Simulation summary

When bulk HfO2 (phase not stated) is measured, the smallest direct gap is 5.9 eV. According to HSE06@PBE, a (100) slab of t-hafnium oxide (film 5.3 angstroms in thickness) has a calculated direct gap E_g,dir of 4.247 eV.

At the LDA (VWN) level, a nanosheet of BiSbSe3 (space group R3m) (2-layer slab) shows a calculated direct gap E_g,dir of 0.378 eV.

In experiments on GaP0.4As0.6 (alloy, F-43m), the band gap is 1.91 eV (300 K). According to DFT-PBE, ordered GaP0.4As0.6 (space group R3m) has a calculated direct gap E_g,dir of 0.559 eV.

As measured, bulk BiSb3Te6 (alloy, R-3m) has a band gap of 0.17 eV (FTIR absorption edge). According to DFT-HSE06, a nanosheet of BiSb3Te6 (space group Pm) (2-layer slab) has a calculated direct gap E_g,dir of 0.685 eV.

At the DFT-PBEsol level, a (100) slab of SnGeSi (space group C2/m) (6.2 Å film with H-terminated surfaces) shows a calculated direct gap E_g,dir of 1.025 eV.

At the HSE06@PBE level, a (11-20) slab of rhombohedral perovskite BiAlO3 (film 8.1 angstroms in thickness) shows a calculated direct gap E_g,dir of 4.062 eV.

According to PBE+D3(BJ), SnGeO4 (space group P-421m) has a calculated direct gap E_g,dir of 0.773 eV.

At the PBE0@PBE level, ordered InSe0.5S0.5 (space group R3m) shows a calculated direct gap E_g,dir of 1.714 eV.